Simulation summary

Compound & Space group & System & Method & Remark & Result & observed \\
\hline
Ga$_{2}$AlN$_{3}$ & Imm2 & at 8 GPa & r2SCAN & - & elastic Debye temperature 704.1 K & - \\
ordered In$_{0.5}$Ga$_{0.5}$P$_{0.25}$Sb$_{0.25}$As$_{0.5}$ & C2 & at 6 GPa & HSEsol & - & calculated band gap 1.0 eV & - \\
ZrO2 & P42/nmc & -0.8% uniaxial strain along [100] & PBEsol & - & volume 11 Å³ per atom & unstrained ZrO2 (P42/nmc): volume 11.16 Å³/atom (diffraction) \\
ordered Cd$_{0.25}$Zn$_{0.75}$S & P3m1 & +2.4% uniaxial strain along [1-100], other dimensions held & HSE06@PBE & - & calculated band gap 2.6 eV & Cd0.25Zn0.75S (alloy, P63mc): band gap 3.2 eV (film, optical absorption) \\
ordered Ga$_{4}$Sn$_{0.5}$Ge$_{0.5}$O$_{8}$ & P$\bar{1}$ & -1% biaxial strain in the (010) plane & PBEsol & - & mean electron mass 0.26 electron masses & - \\
In4PAs3 & P-43m & -0.8% uniaxial strain along [111] & r2SCAN & - & lowest optical phonon at the zone centre (negative if imaginary) 55.08 cm⁻¹ & - \\
W & - & - & PET-OMat-S (machine-learned potential) & - & bulk modulus 293 GPa & bulk modulus 300 GPa (single crystal, from elastic constants) \\
ordered GaTeCl$_{0.5}$I$_{0.5}$ & - & isolated sheet & HSE03 & doubtful & electron affinity 4.1 eV & - \\
Hf3ZrO8 & P1 & - & GW (G0W0 from PBE) & - & calculated smallest direct gap 5.997 eV & - \\
ordered Si$_{0.5}$Ge$_{0.5}$ & P2$_{1}$/m & - & LDA & - & volume 21 Å³ per atom & - \\
BaAu2 & P6/mmm & - & PBE+D3(BJ) & - & energy of formation -0.7 eV per atom & - \\
AlCuTi$_{2}$ & Pmmm & - & MACE-MPA-0 (machine-learned potential) & - & energy of formation -0.2 eV per atom & - \\
Ni$_{4}$Pt$_{4}$CoFe$_{3}$ & Pmm2 & +2% uniaxial strain along [100] & PET-OMat-S (machine-learned potential) & - & volume 13 Å³ per atom & - \\
Co$_{2}$MoTa & Cmmm & - & LDA & - & density of states within about 0.2 eV of the Fermi level 0.909 states/eV per atom; mean Fermi velocity 4.050 10⁵ m/s & - \\
Y3InN4 & C2/c & - & r2SCAN & - & energy relative to the C2/m order with 42% unlike pairs -0.442 meV/atom & - \\
cubic TiSrO$_{3}$ & Pm$\bar{3}$m & +2% biaxial strain in the (111) plane & PBE & - & energy relative to the unstrained cell 9.975 meV/atom; mean in-plane stress, positive in tension 6.620 GPa & - \\
Cd$_{6}$Se$_{5}$Te & P3m1 & - & PBE & - & lattice constant a 4.432 Å; lattice constant c 21.73 Å; density 5.378 g/cm³; mean distance to the nearest neighbour 2.698 Å & - \\
MgZnSi2N4 & Pc & +5.4% shear strain between [010] and [001] & r2SCAN & - & calculated band gap 3.9 eV & - \\
B2 RuSi & - & -1.5% biaxial strain in the (110) plane & PW91 & - & volume 13 Å³ per atom & - \\
MnMoN2 & P-6m2 & on the lattice of WMoN2 & WC & - & density of states within about 0.2 eV of the Fermi level 0.656 states/eV per atom; mean Fermi velocity 1.644 10⁵ m/s; spin polarisation near the Fermi level 33.00 %; largest spin moment on one atom 3.191 μB & - \\
SnPb$_{4}$SeTe$_{4}$ & R3m & - & PET-OMat-S (machine-learned potential) & - & energy of formation -0.4 eV per atom & - \\
AgO & P4$_{2}$/mmc & -1.6% biaxial strain in the (001) plane & PBE & - & volume 15 Å³ per atom & unstrained AgO (C2/c): volume 13.33 Å³/atom (diffraction) \\
ordered LiCl$_{0.5}$Br$_{0.5}$ & P3m1 & -1% biaxial strain in the (0001) plane & GW (G0W0 from PBEsol) & - & calculated band gap 7.7 eV & - \\
NiRuHf$_{2}$ & P4/mmm & +1% biaxial strain in the (001) plane & r2SCAN & - & density of states within about 0.2 eV of the Fermi level 0.655 states/eV per atom & - \\
ordered K$_{0.5}$Li$_{0.5}$O$_{4}$Br & R$\bar{3}$m & at 5 GPa & PBE+D3(BJ) & - & volume 13 Å³ per atom & - \\
ordered Zr$_{0.5}$Ti$_{0.5}$O$_{2}$ & Cmmm & -0.8% biaxial strain in the (100) plane & SevenNet-0+D3(BJ) (machine-learned potential) & - & energy relative to the unstrained cell 2.222 meV/atom; mean in-plane stress, positive in tension -3.826 GPa & - \\
NbTa$_{2}$HfN$_{4}$ & P$\bar{6}$m2 & +2.4% biaxial strain in the (0001) plane & PET-OMat-S (machine-learned potential) & - & volume 11 Å³ per atom & - \\
GaInO$_{3}$ II & - & -4.5% biaxial strain in the (11-20) plane & LDA & - & lattice constant a 3.237 Å; lattice constant c 11.41 Å; density 7.123 g/cm³; mean distance to the nearest neighbour 1.926 Å; shortest distance from Ga to its first shell of neighbours 1.878 Å; longest distance from Ga to its first shell of neighbours 1.932 Å & unstrained GaInO3 (P63/mmc): a = 3.31, c = 12.039 Å (database record of J. Inorg. Nucl. Chem. 30) \\
NaAgH2O2 & P21212 & +3% uniaxial strain along [100], other dimensions held & PBEsol & doubtful: the k-points may have missed a band edge, or a crossing of bands & hole mass (harmonic mean over directions) 1.462 m_e & - \\
Hg$_{2}$CdTe$_{3}$ & Imm2 & -2.4% biaxial strain in the (001) plane & LDA & - & volume 33 Å³ per atom & - \\
Mo$_{3}$TiSe$_{4}$Te$_{4}$ & P3m1 & +2% biaxial strain in the (0001) plane, other dimensions held & PBE+D3(BJ) & - & mean distance to the nearest neighbour 2.626 Å; shortest distance from Se to its first shell of neighbours 2.525 Å; longest distance from Se to its first shell of neighbours 2.574 Å & - \\
ordered Sc$_{0.5}$In$_{0.5}$N & R$\bar{3}$m & +3% biaxial strain in the (10-10) plane, other dimensions held & PET-OMAD-S+D3(BJ) (machine-learned potential) & without LO-TO splitting & top optical phonon 549 cm⁻¹ & - \\